Calculations on intermetallic DyCd$_{2}$In in P4/mmm with PBEsol, at 300 K with vibrations yield a volume at 300 K with vibrations by PBEsol of 23.20 Å³ per atom. Calculations on the lithium silver bromide Li$_{2}$AgBr$_{3}$ in P-3m1 with PBEsol, at 300 K with vibrations yield a volume at 300 K with vibrations by PBEsol of 21.95 Å³ per atom. When ScB2 (P6/mmm) is measured, the volume is 10.08 Å³/atom (diffraction). Calculations on AlB2-type ScB2 in P6/mmm with PBEsol, at 300 K with vibrations yield a volume at 300 K with vibrations by PBEsol of 9.94 Å³ per atom. With PBEsol, at 300 K with vibrations, we obtain for the praseodymium osmium iridium boride PrOsIrB$_{2}$ in Fdd2 a volume at 300 K with vibrations by PBEsol of 15.05 Å³ per atom.